According to PET-OMat-S (machine-learned potential), CSnTi₂ MAX phase (uniaxially strained by -2% along [0001]) has a volume of 14.9 Å³ per atom.

Measurements on unstrained AuIn2 (Fm-3m) find a volume of 22.91 Å³/atom (diffraction). According to DFT (PBE), fluorite-type AuIn₂ (uniaxially strained by +0.5% along [001]) has a volume of 24.8 Å³ per atom.

At the DFT (PBE) level, CNNbZr (P3m1, #156) shows a volume of 11.7 Å³ per atom.

In the lab, KTaO3 (Pm-3m) shows a volume of 12.69 Å³/atom (298 K, diffraction). According to DFT (PBEsol), cubic potassium tantalate has a volume of 12.7 Å³ per atom.

In the lab, CuCl (P63mc) shows a volume of 21.25 Å³/atom (diffraction). At the DFT (PBEsol) level, wurtzite CuCl (P63mc) shows a volume of 18.5 Å³ per atom.

According to DFT (PBEsol), intermetallic NbIr₂Al (P4/mmm, #123) has a volume of 14.5 Å³ per atom.

At the SCAN level, CuAu-ordered Al₀.₅Ga₀.₅As (P4̄m2, #115) shows a volume of 22.8 Å³ per atom.

When unstrained PbSe (Fm-3m) is measured, the volume is 28.45 Å³/atom (120 K, diffraction). According to GFN1-xTB (tight binding), rock-salt PbSe (Fm-3m) (-0.8% biaxial strain in the (001) plane) has a volume of 25.6 Å³ per atom.

As measured, YN (Fm-3m) has a volume of 14.50 Å³/atom (diffraction). According to DFT (PBEsol), rock salt yttrium nitride has a volume of 14.3 Å³ per atom.

In experiments on unstrained LiF (Fm-3m), the volume is 8.17 Å³/atom (diffraction). At the PET-MAD-S 1.6 (machine-learned potential) level, rock salt lithium fluoride (uniaxially strained by +3% along [001]) shows a volume of 8.2 Å³ per atom.

At the DFT (PBEsol) level, molybdenum palladium silicide (MoPdSi₂) (P4/mmm, #123) shows a volume of 13.7 Å³ per atom.

Measurements on unstrained RuZr (Pm-3m) find a volume of 17.21 Å³/atom (diffraction). According to WC, B2 RuZr (Pm3̄m, #221) ((001)-plane biaxial strain: -3%) has a volume of 16.4 Å³ per atom.

At the DFT (PBEsol) level, yttrium gallium nitride (YGaN₂) (P4̄m2, #115) ((110)-plane biaxial strain: -0.75%) shows a volume of 14.4 Å³ per atom.

In the lab, Nb (Im-3m) shows a volume of 18.07 Å³/atom (diffraction). According to DFT (PBEsol), Nb (Im-3m) has a volume of 17.5 Å³ per atom.

At the GFN1-xTB (tight binding) level, ordered Ga₀.₇₅Al₀.₂₅P (P4̄m2, #115) shows a volume of 22.2 Å³ per atom.

According to PBEsol+D3(BJ), Janus SSeSn (P3m1, #156) ((0001)-plane biaxial strain: +3%) has a volume of 22.9 Å³ per atom.

In the lab, unstrained LuS (Fm-3m) shows a volume of 19.21 Å³/atom (diffraction). According to PET-OMat-S (machine-learned potential), rock salt lutetium monosulfide ((001)-plane biaxial strain: +1.5%) has a volume of 20.0 Å³ per atom.

At the PET-OMat-S (machine-learned potential) level, Li4SeS (R-3m) (2 + 2 superlattice) shows a volume of 16.7 Å³ per atom.

According to DFT (r2SCAN), titanium dibromide (Fm3̄m, #225) has a volume of 24.9 Å³ per atom.

Experiment gives V (Im-3m) at ambient pressure a volume of 13.83 Å³/atom (298 K, diffraction). According to DFT (r2SCAN), V (Im-3m) (at 4 GPa) has a volume of 13.0 Å³ per atom.

In the lab, NbC (Fm-3m) at ambient pressure shows a volume of 11.16 Å³/atom (diffraction). At the DFT (PBE) level, rock salt niobium carbide (at 5 GPa) shows a volume of 11.3 Å³ per atom.

According to PET-OMat-S (machine-learned potential), TaW (Pm-3m) has a volume of 17.1 Å³ per atom.

At the DFT-LDA level, magnesium mercury telluride (MgHg₂Te₃) (P3m1, #156) shows a volume of 32.9 Å³ per atom.

As measured, TiSb2 (I4/mcm) has a volume of 21.42 Å³/atom (293 K, diffraction). At the DFT-LDA level, TiSb2 (I4/mcm) shows a volume of 20.6 Å³ per atom.